Simulation summary

Bi₃Re₂O₉ in C2/m, monoclinic by r²SCAN → volume per atom 13.5 Å^3/atom
ordered CaSn₀.₇₅Ge₀.₂₅ in Pmm2, orthorhombic by PBEsol → volume per atom 28.0 Å^3/atom
ScCoNi2Be2 in Cmmm by r²SCAN → volume per atom 11.5 Å^3/atom
Ba₂TiSnO₆ in Amm2, orthorhombic by r²SCAN → volume per atom 13.6 Å^3/atom
NiZnAl₂ in P4₂/mnm, tetragonal by PBEsol → volume per atom 14.8 Å^3/atom
PbZn₈Sn₃O₁₆ in P2, monoclinic by r²SCAN → volume per atom 11.7 Å^3/atom
rhombohedral molybdenum diboride by r²SCAN → volume per atom 9.1 Å^3/atom [observed: MoB2 (P6/mmm): volume 8.36 Å³/atom (diffraction)]
Ta₂FeCoSb₂ in P-4m2, tetragonal by r²SCAN → volume per atom 17.3 Å^3/atom
Sc₂Ti₅B₈C₃ in P3m1, trigonal by r²SCAN → volume per atom 9.6 Å^3/atom
TiTa₃ in Immm, orthorhombic by r²SCAN → volume per atom 17.8 Å^3/atom
CdAs2 in I4122 by r2SCAN+rVV10 → volume per atom 24.9 Å^3/atom
Ge₂Si₂O₇ in C2/c, monoclinic by r²SCAN → volume per atom 15.1 Å^3/atom